When PbTiO3 (P4mm) is measured, the volume is 12.62 Å³/atom (298 K, diffraction). At the PBEsol level, tetragonal perovskite lead titanate shows a volume of 12.6 Å3/atom.